Calculated properties

Measurements on unstrained GaAs (F-43m) find a volume of 22.59 Å³/atom (diffraction). When GaAs in P4₂/mnm, no. 136 (biaxial ε∥ = +2.4%, (001) plane) is calculated with DFT-LDA, the atomic volume is 24 Å³/atom.